{"compound": "orthorhombic Se", "space_group": "C222₁, No. 20", "system": "uniaxial strain ε = -2% along [010]", "method": "LDA", "remark": "doubtful: it relaxed to a cell whose proportions differ from the given one's by over 8%", "hole mass (harmonic mean over directions) [m_e]": 0.538, "energy relative to the unstrained cell [meV/atom]": 0.543, "uniaxial stress, positive in tension [GPa]": -0.424, "lab value": "unstrained Se (trigonal, P3121): hole mass 1.4 m_e (density-of-states)"}
{"compound": "Ba2N6IBr", "space_group": "Pm", "method": "PBEsol", "remark": "doubtful", "hole mass (harmonic mean over directions) [m_e]": 1.012}
{"compound": "orthorhombic MgCd₃Se₂Te₂", "space_group": "Cmm2, No. 35", "method": "r2SCAN", "hole mass (harmonic mean over directions) [m_e]": 0.302, "median energy of the optical transitions [eV]": 5.113}
{"compound": "tetragonal strontium calcium antimonide (SrCaSb)", "space_group": "I4/mmm, No. 139", "method": "r2SCAN", "hole mass (harmonic mean over directions) [m_e]": 1.472}
{"compound": "triclinic C₂H₆N₁₀O₂", "space_group": "P1̄, No. 2", "system": "under biaxial strain of +2% in the (001) plane", "method": "optB86b-vdW", "remark": "doubtful", "hole mass (harmonic mean over directions) [m_e]": 5.077}
{"compound": "orthorhombic scandium gallium oxide (ScGaO₃)", "space_group": "Pmn2₁, No. 31", "method": "PBEsol", "remark": "doubtful", "hole mass (harmonic mean over directions) [m_e]": 1.713}
{"compound": "orthorhombic barium calcium titanium oxide (BaCaTi₂O₆)", "space_group": "Amm2, No. 38", "system": "under biaxial strain of -1.5% in the (010) plane", "method": "r2SCAN", "hole mass (harmonic mean over directions) [m_e]": 1.253, "energy relative to the unstrained cell [meV/atom]": 6.377, "mean in-plane stress, positive in tension [GPa]": -5.395}
{"compound": "La2ScGaO6", "space_group": "C2/m", "method": "PBEsol", "hole mass (harmonic mean over directions) [m_e]": 1.252}
{"compound": "rhombohedral Mg₇Se₅Te₂", "space_group": "R3m, No. 160", "method": "r2SCAN", "hole mass (harmonic mean over directions) [m_e]": 0.552}
{"compound": "monoclinic Y₂C₃N₆", "space_group": "C2/m, No. 12", "system": "under biaxial strain of -2.4% in the (001) plane", "method": "r2SCAN", "remark": "doubtful", "hole mass (harmonic mean over directions) [m_e]": 1.552}
{"compound": "monoclinic Cd₂As₃I", "space_group": "C2/c, No. 15", "system": "under biaxial strain of -1% in the (010) plane", "method": "PBEsol", "hole mass (harmonic mean over directions) [m_e]": 0.433, "energy relative to the unstrained cell [meV/atom]": 1.191, "mean in-plane stress, positive in tension [GPa]": -0.636}
{"compound": "columbite-type SnO₂", "system": "under biaxial strain of -4.5% in the (100) plane", "method": "optB88-vdW", "hole mass (harmonic mean over directions) [m_e]": 1.161}
{"compound": "monoclinic Sc₂Ge₂S₇", "space_group": "C2/m, No. 12", "method": "HLE16", "hole mass (harmonic mean over directions) [m_e]": 1.007}
{"compound": "Sr2YBiO2Te3", "space_group": "Cm", "system": "+2.4% biaxial strain in the (001) plane, other dimensions held", "method": "PBEsol", "remark": "doubtful", "hole mass (harmonic mean over directions) [m_e]": 0.595}
{"compound": "hexagonal tungsten selenide (WSe₂)", "space_group": "P6̄m2, No. 187", "method": "mTASK", "hole mass (harmonic mean over directions) [m_e]": 0.905, "lab value": "WSe2 (1H monolayer, P63/mmc): hole mass 0.4 m_e (monolayer, doped, scanning SET compressibility)"}
{"compound": "triclinic aluminum gold oxide (Al₃AuO₆)", "space_group": "P1̄, No. 2", "system": "at 2 gigapascals", "method": "PBEsol", "hole mass (harmonic mean over directions) [m_e]": 2.065, "median energy of the optical transitions [eV]": 6.639}
{"compound": "tetragonal Cs₂HAuI₆", "space_group": "I4/mmm, No. 139", "method": "HSE06", "remark": "doubtful", "hole mass (harmonic mean over directions) [m_e]": 1.523}
{"compound": "MgC2", "space_group": "P42/mnm", "method": "vdW-DF-C09", "hole mass (harmonic mean over directions) [m_e]": 1.384}
{"compound": "MgCd3Zn2Se6", "space_group": "Cm", "system": "-1.5% biaxial strain in the (001) plane, other dimensions held", "method": "AK13", "hole mass (harmonic mean over directions) [m_e]": 0.594}
{"compound": "trigonal magnesium zinc oxide (MgZnO₂)", "space_group": "P3m1, No. 156", "system": "+3% strain along the [112̄0] axis, no transverse cell relaxation", "method": "PBEsol", "remark": "doubtful", "hole mass (harmonic mean over directions) [m_e]": 0.725}
{"compound": "B3 BeSe", "system": "-3% equibiaxial strain in (111), other strain components zero", "method": "PBEsol", "hole mass (harmonic mean over directions) [m_e]": 0.343, "energy relative to the unstrained cell [meV/atom]": 21.09, "mean in-plane stress, positive in tension [GPa]": -6.984}
{"compound": "CFN", "space_group": "Imm2", "method": "LDA", "remark": "doubtful", "hole mass (harmonic mean over directions) [m_e]": 3.147}
{"compound": "trigonal magnesium mercury zinc selenide (Mg₃HgZn₄Se₈)", "space_group": "P3m1, No. 156", "method": "PBEsol", "hole mass (harmonic mean over directions) [m_e]": 0.302}
{"compound": "Mg2V2O7", "space_group": "P-1", "method": "PBEsol", "remark": "doubtful", "hole mass (harmonic mean over directions) [m_e]": 2.427}
{"compound": "LiAgAlInS4", "space_group": "I-4", "system": "+0.75% shear strain between [001] and [100]", "method": "PBEsol", "remark": "doubtful", "hole mass (harmonic mean over directions) [m_e]": 0.807}
{"compound": "monoclinic calcium gallium fluoride (CaGaF₅)", "space_group": "C2/m, No. 12", "method": "r2SCAN", "remark": "doubtful", "hole mass (harmonic mean over directions) [m_e]": 6.998}
{"compound": "rhombohedral zinc bismuth selenide (ZnBi₂Se₄)", "space_group": "R3m, No. 160", "method": "rev-vdW-DF2", "hole mass (harmonic mean over directions) [m_e]": 0.784}
{"compound": "orthorhombic lead zinc sulfide (Pb₃ZnS₄)", "space_group": "Pmm2, No. 25", "method": "PBEsol", "remark": "doubtful: the gap is so narrow that the bands may be inverted", "hole mass (harmonic mean over directions) [m_e]": 0.161}
{"compound": "monoclinic C₁₀H₈N₂", "space_group": "P2₁/c, No. 14", "method": "r²SCAN+D3(BJ)", "remark": "doubtful", "hole mass (harmonic mean over directions) [m_e]": 4.016}
{"compound": "monoclinic Tl₂SnSeTe", "space_group": "P2₁/m, No. 11", "method": "PBEsol", "hole mass (harmonic mean over directions) [m_e]": 0.123, "median energy of the optical transitions [eV]": 2.037}
{"compound": "triclinic C₁₂H₁₄N₄O₆Zn", "space_group": "P1̄, No. 2", "system": "at 1 gigapascals", "method": "r²SCAN+D3(BJ)", "remark": "doubtful", "hole mass (harmonic mean over directions) [m_e]": 2.540}
{"compound": "monoclinic Si₂HCl₅", "space_group": "P2₁/c, No. 14", "system": "at 1 gigapascals", "method": "r²SCAN+D3(BJ)", "hole mass (harmonic mean over directions) [m_e]": 2.473}